{"formula": "GeSSe", "sg": "P3m1, #156", "xc": "LDA", "ΔH_f [eV/atom]": -0.24}
{"formula": "TaReS3Se", "sg": "P3m1, #156", "xc": "PBE+D3(BJ)", "ΔH_f [eV/atom]": -0.69}
{"formula": "Pb4SSe3", "sg": "P4/mmm", "xc": "SCAN", "remark": "doubtful: it includes the strain energy of another functional's geometry", "ΔH_f [eV/atom]": -0.60}
{"formula": "TiPt3Si4", "sg": "Pm", "xc": "PBEsol", "remark": "doubtful: it includes the strain energy of another functional's geometry", "ΔH_f [eV/atom]": -0.68}
{"formula": "ordered In0.8Al0.2As0.2Sb0.8", "sg": "R3m, #160", "xc": "PBE", "ΔH_f [eV/atom]": -0.14}
{"formula": "Nb2CN", "sg": "I4/mmm, #139", "xc": "PET-OMAD-S (machine-learned potential)", "ΔH_f [eV/atom]": -0.92}
{"formula": "Co4B3", "sg": "C2/c, #15", "xc": "r2SCAN", "remark": "doubtful: it includes the strain energy of another functional's geometry", "ΔH_f [eV/atom]": -0.18}
{"formula": "Ba3Ti2SnO9", "sg": "Cmmm, #65", "xc": "PBE", "ΔH_f [eV/atom]": -2.78}
{"formula": "YSc6GaN8", "sg": "Pm, #6", "xc": "LDA", "ΔH_f [eV/atom]": -1.99}
{"formula": "Ba2MoCrO6", "sg": "I4/mmm, #139", "xc": "PBE+U", "ΔH_f [eV/atom]": -2.70}
{"formula": "Fe2Ni5", "sg": "Immm, #71", "xc": "MACE-MPA-0 (machine-learned potential)", "ΔH_f [eV/atom]": -0.04}
{"formula": "Ti2CSi", "sg": "R-3m, #166", "xc": "PET-OMat-S (machine-learned potential)", "ΔH_f [eV/atom]": -0.74}
{"formula": "ScBN2", "sg": "R3m", "xc": "r2SCAN", "ΔH_f [eV/atom]": -0.79}
{"formula": "CoGa3", "sg": "P42/mnm, #136", "xc": "SevenNet-l3i5 (machine-learned potential)", "ΔH_f [eV/atom]": -0.28, "experiment": "formation enthalpy -118 kJ/mol (give or take 0.023, by high-temperature direct synthesis calorimetry)"}
{"formula": "ReFePt2", "sg": "Pmmm", "xc": "PBEsol", "remark": "not the ground state; doubtful: it includes the strain energy of another functional's geometry", "ΔH_f [eV/atom]": -0.05}
{"formula": "Ta2Nb3VN6", "sg": "P3m1, #156", "case": "P3m1 ordered phase, 5% dissimilar pairs", "xc": "PET-OMat-S (machine-learned potential)", "ΔH_f [eV/atom]": -1.15}
{"formula": "KLaHf2Se6", "sg": "P4/mmm", "xc": "BLYP", "remark": "doubtful: it includes the strain energy of another functional's geometry", "ΔH_f [eV/atom]": -1.50}
{"formula": "Ba2TaIrO6", "sg": "P4/mmm, #123", "xc": "LDA", "remark": "doubtful: it includes the strain energy of another functional's geometry", "ΔH_f [eV/atom]": -2.69}
{"formula": "HfTa3O8", "sg": "Cmmm, #65", "xc": "MACE-MPA-0 (machine-learned potential)", "ΔH_f [eV/atom]": -2.81}
{"formula": "PbSi2", "sg": "P3m1", "xc": "revPBE", "remark": "doubtful: it includes the strain energy of another functional's geometry", "ΔH_f [eV/atom]": 0.27}
{"formula": "Sc3GaAl2N6", "sg": "Cm, #8", "xc": "MACE-MPA-0 (machine-learned potential)", "ΔH_f [eV/atom]": -1.38}
{"formula": "ZrSn2Se6", "sg": "C2/m", "xc": "rev-vdW-DF2", "ΔH_f [eV/atom]": -0.64}
{"formula": "ordered WS1.5Se0.5", "sg": "P-3m1, #164", "case": "P-3m1 ordered phase, 5% dissimilar pairs", "xc": "rVV10", "remark": "doubtful: it includes the strain energy of another functional's geometry", "ΔH_f [eV/atom]": -0.76}
{"formula": "HfW2TiSi4", "sg": "Pm", "xc": "LDA", "remark": "doubtful: it includes the strain energy of another functional's geometry", "ΔH_f [eV/atom]": -0.45}
{"formula": "NbRuCoNi", "sg": "Pmmm, #47", "xc": "PET-OMat-S (machine-learned potential)", "ΔH_f [eV/atom]": -0.19}
{"formula": "CdSiMoO6", "sg": "P312, #149", "xc": "BLYP", "ΔH_f [eV/atom]": -2.02}
{"formula": "Th2AlAu3", "sg": "P-6m2, #187", "xc": "PBEsol", "ΔH_f [eV/atom]": -0.66}
{"formula": "HfTaSSe3", "sg": "P3m1, #156", "xc": "r2SCAN+rVV10", "ΔH_f [eV/atom]": -1.29}
{"formula": "MnCoGe", "sg": "P63/mmc", "xc": "optB86b-vdW", "remark": "doubtful: it includes the strain energy of another functional's geometry", "ΔH_f [eV/atom]": -0.19}
{"formula": "Hf6CN5", "sg": "C2/m, #12", "xc": "TPSS", "remark": "doubtful: it includes the strain energy of another functional's geometry", "ΔH_f [eV/atom]": -1.76}
{"formula": "Hf2NTe", "sg": "Pmm2, #25", "xc": "LDA", "ΔH_f [eV/atom]": -0.94}
{"formula": "Au5Bi", "sg": "R32, #155", "xc": "PBE", "ΔH_f [eV/atom]": 0.04}